DFT results

Compound, Symmetry, Case, observed, Functional, Computed smallest direct gap [eV]
γ-GaSe, R3m, +1.2% biaxial strain in the (0001) plane, unstrained GaSe (R3m): band gap 2.1 eV (Photoluminescence), HSE06@PBE, 1.380
tetragonal KInTe2, I4/mcm, -, -, GLLB-SC, 2.124
Tl2LiInCl6, P-3m1, at 4 GPa, -, PBE0, 5.246
monoclinic titanium orthosilicate (TiSiO4), C2, "+2% biaxial strain in (010), no Poisson relaxation", -, optB88-vdW, 3.409
zinc-blende ScN, F-43m, at 4.5 GPa, "ScN (rock-salt, Fm-3m) at ambient pressure: smallest direct gap 2.1 eV", PBEsol, 2.355
CdZn3Te4, P-43m, -, -, r2SCAN0, 2.967
diamond (carbon), -, at 8 gigapascals, C (Fd-3m) at ambient pressure: smallest direct gap 7.3 eV (ultraviolet reflectance with Kramers-Kronig analysis), GW (G0W0@PBE), 7.432
tetragonal ordered Ga0.6Al0.4N, I-4m2, +1% [001] uniaxial strain, "Ga0.6Al0.4N (alloy, wurtzite, P63mc): band gap 4.22 eV (film, 295 K, optical transmission)", PBE, 2.254
HfZrO4, Cmmm, -, -, PBE0@PBE, 6.404
tetragonal TiWO5, I4mm, -, -, PBEsol+U, 0.826
Ge2SiN4, Pm, +1% biaxial strain in the (001) plane, -, PBE+D3(BJ), 2.934
tetragonal ordered Hf0.25Zr0.75O2, P-4m2, +2% [110] uniaxial strain, -, HSE06@PBE, 6.065
orthorhombic HfSO5, Pnma, -, -, PBEsol, 4.103
rhombohedral strontium orthovanadate (Sr3V2O8), R-3m, "+2.4% strain along [0001], no Poisson relaxation", "unstrained Sr3V2O8 (rhombohedral, R-3m): optical gap 3.85 eV (fundamental absorption boundary, optical absorption)", LDA, 3.699
monoclinic SrTiGeO5, P21/c, -, -, r2SCAN, 3.490
rhombohedral cadmium titanate (CdTiO3), R3c, -, "CdTiO3 (Pnma): band gap 2.8 eV (powder, diffuse reflectance)", PBE+U, 2.337
Pb3ZnSnS5, I4mm, at 2 GPa, -, LAK, 1.087
pyrophanite (manganese titanate), R-3, -, -, LAK, 2.167
CuPt-ordered GaAlAs2, R3m, +1.2% biaxial strain in the (0001) plane, -, revPBE, 0.529
orthorhombic Sr2SnZrO6, Pmm2, at 12 gigapascals, -, PBE, 3.557
A-type lanthanum oxide, -, -, "La2O3 (C-form, Ia-3): optical gap 5.6 eV (film, onset of strong absorption, UV absorption edge)", GW (G0W0@PBE), 5.292
trigonal ScLuAl2O6, P-3m1, "[0001], [1-100] shear strain component = +1.5%", -, SCAN, 4.851
cubic lead titanate, -, -, -, GW (G0W0@PBE), 3.057
trigonal ordered Ga0.5Al0.5N, P3m1, -1% (0001) biaxial strain, -, GW (G0W0@PBE), 4.362